Simulation summary

| formula | symmetry | case | lab value | functional | remark | result |
|---|---|---|---|---|---|---|
| FrTl₂NbS₄ | I4̄2m | - | - | rev-vdW-DF2 | doubtful: it includes the strain energy of another functional's geometry | ΔEf -0.93 eV atom⁻¹ |
| OsO₄ | I4̄2m | - | - | HSE06+D3 | - | lowest optical-branch frequency at the BZ center (negative for an imaginary mode) 81.83 1/cm |
| SnPtGe | F4̄3m | lattice fixed to that of SnCoGe | - | PBEsol | - | computed electronic band gap 0.00 eV |
| 1T-PdSe₂ | - | - | PdSe2 (Pbca): volume = 21.20 Å³/atom (diffraction) | HSE06+D3(BJ) | - | atomic volume 18.5 Å³ per atom |
| SrCuSn₂Si | I4mm | lattice fixed to that of SrPtSn₂Si | - | optB86b-vdW | - | mean density of states in a window of roughly ±0.2 eV centred on EF 0.243 states/eV per atom |
| Zr₃Te₂Se | R32 | - | - | HSE06 | without LO-TO splitting | top zone-centre optical mode 240 1/cm |
| W2Mo2SiGe7 | I4mm | - | - | r2SCAN+rVV10 | doubtful: it includes the strain energy of another functional's geometry | energy of mixing ΔE_mix (reference states: WMoGe₄ and WMoSi₄, both in space group P4/mmm) 13.79 meV/atom |
| BaPbO₃ | R3m | - | - | LDA (VWN) | - | computed electronic band gap 0.00 eV |
| MgIr₃ | Imm2 | - | - | PBEsol | - | mean density of states in a window of roughly ±0.4 eV centred on EF 0.550 states/eV per atom |
| ordered In₀.₅Al₀.₅P | I4̄2d | - | In0.5Al0.5P (alloy, F-43m): smallest direct gap = 2.69 eV (film, 5 K) | PBEsol | - | computed electronic band gap 1.57 eV |
| MgCdPd₃Si | R3m | - | - | r2SCAN | doubtful: the cell and its end members may not have kept one structure | energy of mixing ΔE_mix (reference states: Mg₂Pd₃Si and Cd₂Pd₃Si, both in space group R3̄m) -7.949 meV/atom |
| Ga2STe2 | Imm2 | - | - | HSE12 | - | computed electronic band gap 2.65 eV |
| AgCd₂InSe₄ | I4̄2m | - | - | vdW-DF-cx | doubtful: it includes the strain energy of another functional's geometry | ΔEf -0.42 eV atom⁻¹ |
| ordered Ba₀.₅Sr₀.₅Mg₂Cu₂ | Cmmm | - | - | PET-OMat-S (machine-learned potential) | - | polycrystalline shear wave velocity 2.011 km/s; Debye temperature from elastic constants 235.2 K |
| ordered In₀.₅Ga₀.₅P₀.₇₅As₀.₂₅ | Cmm2 | - | - | PBEsol | - | computed electronic band gap 0.58 eV |
| NaBa₄CuC₂O₁₀ | I4̄2m | at p = 12 GPa | - | LDA | - | atomic volume 12.4 Å³ per atom |
| CsRbThPbS₄ | P2/m | - | - | r2SCAN+SOC | - | ΔEf -1.63 eV atom⁻¹ |
| YSc₂GaN₄ | Cmmm | - | - | PBEsol | without LO-TO splitting | top zone-centre optical mode 614 1/cm |
| MgSnN₂ | I4̄2d | +1% uniaxial strain parallel to [100] | unstrained MgSnN2 (alloy, Fm-3m): band gap = 2.3 eV | HSE06 | - | computed electronic band gap 2.16 eV |
| Cs₂RbInF₄ | P2/m | - | - | PBEsol+D3(BJ) | - | atomic volume 22.8 Å³ per atom |
| MgSc2Sn | P4/mmm | - | - | vdW-DF-C09 | - | atomic volume 21.7 Å³ per atom |
| VSiC2 | Pmn21 | on the lattice of WSiC2 | - | LDA | - | net magnetization 0.00 Bohr magnetons per atom |
| h-BN | P6₃/mmc | +1% uniaxial strain parallel to [112̄0] | unstrained BN (h-BN, P63/mmc): density = 2.27 g/cm³; unstrained BN (hexagonal (h-BN), P63/mmc): a = 2.504, c = 6.666 Å | r2SCAN+rVV10 | - | c-axis lattice parameter 6.461 Å; D_calc 2.334 g/cc; mean NN distance 1.445 Å; shortest bond length from N to its first coordination sphere 1.445 Å; longest center-to-vertex distance in the N coordination polyhedron 1.453 Å; mean transverse strain ε_trans -0.106 % |
| CoAg₂SnSe₄ | I4̄ | - | - | TASK | not the ground state | net magnetization 0.38 Bohr magnetons per atom |